Simulation summary

Crystal & Space group & System & expt. & Functional & Remark & Result \\
\hline
MgHfO3 & No. 161 & - & - & GGA-PBEsol & - & C33 256.9 GPa; C44 95.58 GPa; VRH Poisson's ratio 0.267; polycrystalline longitudinal sound velocity 6.256 km s⁻¹; transverse acoustic velocity v_T in polycrystalline form 3.528 km s⁻¹; Θ_D (elastic) 520.1 K \\
rock-salt ZrC & No. 225 & - & volume = 12.98 Å³/atom (298 K, diffraction) & DFT-LDA & - & mean atomic volume 12.5 Å3/atom \\
ordered Al0.75Ga0.25As & No. 215 & -2.25% biaxial strain in the (111) plane & - & GGA-PBEsol & doubtful & static ε_r 12.2 \\
In3GaAs3Sb & No. 38 & - & - & r²SCAN+D3(BJ)-ATM & - & bulk modulus B 56 GPa \\
ZrSi & No. 225 & - & ZrSi (phase not stated): formation enthalpy = -155 kJ/mol (298 K) & r²SCAN & - & formation enthalpy -0.75 eV atom⁻¹ \\
ZnNiC2O6 & No. 148 & - & - & PET-OMat-S (machine-learned potential) & - & mean atomic volume 9.6 Å3/atom \\
stannite Cu2MnSnSe4 & - & - & - & r²SCAN & - & mean atomic volume 23.8 Å3/atom \\
Ru11Mo & Pmm2 & +3% uniaxial strain along [100] & - & CHGNet 0.3.0 (machine-learned potential) & - & strain energy E_s 5.610 meV per atom; longitudinal stress in uniaxial tension (+) or compression (−) 3.791 GPa \\
rock-salt PbSe & - & - & smallest direct gap = 0.29 eV (rocksalt, 300 K) & MS2 & - & calculated direct band gap 0.399 eV \\
RuNbO4 & No. 65 & at 10 GPa & - & BLYP & - & electronic density of states near the Fermi level (within about 0.2 eV) 0.650 states/eV per atom \\
Sn3C2Ge & P3m1 & at 6 GPa & - & GGA-PBEsol & - & lattice parameter a 3.462 angstrom; unit-cell parameter c 21.03 angstrom; calculated density 6.887 g/cm³; mean nearest-neighbour (NN) spacing 2.291 angstrom; mean first-shell distance at the Sn site 2.278 angstrom \\
MnFeP2 & No. 31 & +4.5% shear strain between [001] and [100] & - & GGA-PBEsol & - & magnetic moment per atom 0.22 μB per atom \\